First-principles data

We ran HSE06@PBE on Ta2AlLaS8 (Cm, no. 8) ((001)-plane biaxial strain: -3%) and found that its theoretical bandgap is 1.80 eV. When alpha-CsPbI3 (Pm-3m) is calculated with GW (G₀W₀@PBE), the theoretical bandgap is 2.20 eV. When SnMgSiO5 (Amm2, no. 38) is calculated with HSE06, the theoretical bandgap is 4.15 eV. When PbMg4Se5 (Imm2) is calculated with vdW-DF2, the theoretical bandgap is 1.59 eV. When CaSnO3 (orthorhombic perovskite) at ambient pressure is measured, the band gap is 4.4 eV. We ran GW (G₀W₀@PBE) on cubic perovskite calcium stannate (under an applied pressure of 1.5 GPa) and found that its theoretical bandgap is 3.59 eV. We ran HSE06 on MgHgIn4S8 (F-43m) and found that its theoretical bandgap is 1.91 eV. Measurements on Ga0.75Al0.25As (alloy, F-43m) find a band gap of 1.81 eV (film, 300 K, direct, reflectivity). When ordered Ga0.75Al0.25As (Amm2, no. 38) (uniaxially strained by -4.5% along [001]) is calculated with r²SCAN, the theoretical bandgap is 0.72 eV. Measurements on Ba0.5Sr0.5TiO3 (alloy, Pm-3m) find an optical gap of 3.2 eV (film, spin-coated at 8000 rpm on Si, annealed at 850 C, Tauc plot from reflectance). We ran HSE06 on ordered Ba0.5Sr0.5TiO3 (Cm, no. 8) and found that its theoretical bandgap is 3.47 eV. When Ga2ScYO6 (P21/c, no. 14) ((001)-plane biaxial strain: -3%) is calculated with HSE06, the theoretical bandgap is 4.21 eV. When a sheet of WSe2 is calculated with GLLB-SC, the theoretical bandgap is 2.08 eV. We ran HSE06 on ordered Hf0.5Zr0.25Ti0.25O2 (I-42m, no. 121) (uniaxially strained by +2% along [110]) and found that its theoretical bandgap is 5.01 eV. We ran GGA-PBEsol on ordered Hf0.5Zr0.5O2 (Pc, no. 7) (uniaxially strained by +2.25% along [001]) and found that its theoretical bandgap is 3.79 eV. We ran revPBE+D3(BJ) on ordered In0.5Al0.5P0.5Sb0.5 (Pmm2, no. 25) ((001)-plane biaxial strain: -1%) and found that its theoretical bandgap is 0.34 eV. Measurements on Ga1.5Al0.5O3 (alloy, monoclinic beta, C2/m) find a band gap of 5.15 eV (film, XPS energy loss onset). We ran revPBE+D3(BJ) on ordered Ga1.5Al0.5O3 (Cm, no. 8) (uniaxially strained by +2% along [010]) and found that its theoretical bandgap is 2.74 eV. When HgCd2S2Se (P3m1) is calculated with PBEsol0, the theoretical bandgap is 1.51 eV. We ran HSEsol on MgCd2S3 (Cmc21) and found that its theoretical bandgap is 2.74 eV. We ran LDA (VWN) on manganese sulfide (Fm-3m, no. 225) (remark: not the ground state) and found that its theoretical bandgap is 0.00 eV. We ran HSE06@PBE on AlGa2As3 (P3m1, no. 156) and found that its theoretical bandgap is 1.73 eV. We ran GGA-PBEsol on a sheet of SnHfS3Se and found that its theoretical bandgap is 0.00 eV. When a sheet of BiSb3Se6 is calculated with r2SCAN+rVV10, the theoretical bandgap is 0.80 eV. When InGa3As2Sb2 (P3m1) (+2.4% biaxial strain in the (0001) plane) is calculated with PW91, the theoretical bandgap is 0.00 eV. When ordered Ta0.5Nb0.5MoIr2Si2 (Pm, no. 6) ((001)-plane biaxial strain: -2.4%) is calculated with GGA-PBE, the theoretical bandgap is 0.00 eV. When ordered Cs0.5Na0.5Cl (R-3m, no. 166) ((0001)-plane biaxial strain: +3%) is calculated with HSE06@PBE, the theoretical bandgap is 5.75 eV. When Ga2NAs (F-43m) is calculated with LDA, the theoretical bandgap is 0.00 eV.